2H-SiC (space group P63mc), -0.8% biaxial strain in the (11-20) plane by PBE+D4 => cell volume per atom 10 Å3/atom; vs measured: unstrained SiC (P63mc): volume 10.34 Å³/atom (diffraction)
B2NP (space group No. 156), 3 GPa by PBEsol => cell volume per atom 9 Å3/atom
AlB2-type YB2 by WC => cell volume per atom 12 Å3/atom; vs measured: volume 12.12 Å³/atom (diffraction)
TiZn3 (space group No. 225) by rev-vdW-DF2 => cell volume per atom 15 Å3/atom; vs measured: TiZn3 (Pm-3m): volume 15.20 Å³/atom (diffraction)
half-Heusler TaFeSb by PET-OMat-S+D3(BJ) (machine-learned potential) => cell volume per atom 17 Å3/atom
hexagonal close-packed Os, 3 GPa by r2SCAN => cell volume per atom 14 Å3/atom; vs measured: Os (P63/mmc) at ambient pressure: volume 13.99 Å³/atom (diffraction)
TiSiSe (space group P4/nmm) by r2SCAN (remark: doubtful: it relaxed to a cell whose proportions differ from the given one's by over 8%) => cell volume per atom 17 Å3/atom
CuNi2Si (space group No. 225) by PBEsol => cell volume per atom 11 Å3/atom
Sn2Cu (space group No. 164) by rVV10 => cell volume per atom 23 Å3/atom
NbMoCN (space group No. 156) by r2SCAN => cell volume per atom 11 Å3/atom
rock-salt HfC (space group No. 225), 16 GPa by PBE => cell volume per atom 12 Å3/atom
tetragonal PbTiO3 (space group P4mm) by PBE (remark: doubtful: it relaxed to a cell whose proportions differ from the given one's by over 8%) => cell volume per atom 14 Å3/atom; vs measured: volume 12.63 Å³/atom (diffraction)
ordered Sc0.5Al0.5N (space group No. 115), -1.6% (001) biaxial strain by r2SCAN+rVV10 => cell volume per atom 12 Å3/atom
hcp Hf (space group No. 194) by PW91 => cell volume per atom 22 Å3/atom; vs measured: volume 22.35 Å³/atom (diffraction)
Pt2Ga3 (space group No. 164), +1.5% (0001) biaxial strain by PBEsol => cell volume per atom 17 Å3/atom; vs measured: unstrained Pt2Ga3 (P-3m1): volume 15.95 Å³/atom (diffraction)
chalcopyrite Al0.5Ga0.5N by PBEsol => cell volume per atom 11 Å3/atom
InAlN2 (space group P3m1), +1.6% biaxial strain in the (0001) plane by PBEsol => cell volume per atom 13 Å3/atom
ordered Na0.75Li0.25Br (space group No. 221) by PET-OMAD-S (machine-learned potential) => cell volume per atom 25 Å3/atom
AlB2P2As (space group No. 119), +1% uniaxial deformation along [001] by PET-OMAD-S (machine-learned potential) => cell volume per atom 15 Å3/atom
zinc-blende BeSe (space group F-43m) by PBEsol => cell volume per atom 17 Å3/atom
SrGaSnH (space group No. 156), -0.8% (0001) biaxial strain by PBE => cell volume per atom 22 Å3/atom; vs measured: unstrained SrGaSnH (P3m1): volume 22.59 Å³/atom (diffraction)
antifluorite Li2Te by r2SCAN => cell volume per atom 23 Å3/atom; vs measured: volume 22.93 Å³/atom (diffraction)
rock-salt YSe (space group No. 225) by PBEsol => cell volume per atom 23 Å3/atom; vs measured: volume 23.76 Å³/atom (diffraction)
zinc-blende CdSe, -0.8% uniaxial deformation along [001] by MACE-MPA-0 (machine-learned potential) => cell volume per atom 30 Å3/atom; vs measured: unstrained CdSe (P63mc): volume 28.05 Å³/atom (diffraction)
L12 ScGa3, -0.75% (111) biaxial strain by r2SCAN => cell volume per atom 17 Å3/atom; vs measured: unstrained ScGa3 (Pm-3m): volume 17.17 Å³/atom (diffraction)
hexagonal diamond Si (space group P63/mmc), +2% biaxial strain in the (0001) plane by r2SCAN => cell volume per atom 21 Å3/atom; vs measured: unstrained Si (Fd-3m): volume 20.02 Å³/atom (diffraction)
ordered Ge0.5Si0.5C (space group No. 160), +0.8% (0001) biaxial strain by PBE => cell volume per atom 12 Å3/atom
ordered ZnS0.5Se0.5 (space group No. 115), +4.5% (001) biaxial strain by PBEsol => cell volume per atom 21 Å3/atom
rock-salt BaTe (space group Fm-3m), +0.75% uniaxial strain along [110] by rSCAN => cell volume per atom 44 Å3/atom; vs measured: unstrained BaTe (Fm-3m): volume 42.62 Å³/atom (diffraction)
α-GeTe (space group R3m) by MACE-MPA-0 (machine-learned potential) => cell volume per atom 29 Å3/atom; vs measured: GeTe (Fm-3m): volume 26.81 Å³/atom (diffraction)
LiBGeO4 (space group I-4), at 3 GPa by PET-OMAD-S (machine-learned potential) => cell volume per atom 10 Å3/atom; vs measured: LiBGeO4 (I-4) at ambient pressure: volume 9.99 Å³/atom (diffraction)
GaAs, -4.5% (001) biaxial strain by GFN1-xTB (tight binding) => cell volume per atom 23 Å3/atom; vs measured: unstrained GaAs (F-43m): volume 22.59 Å³/atom (diffraction)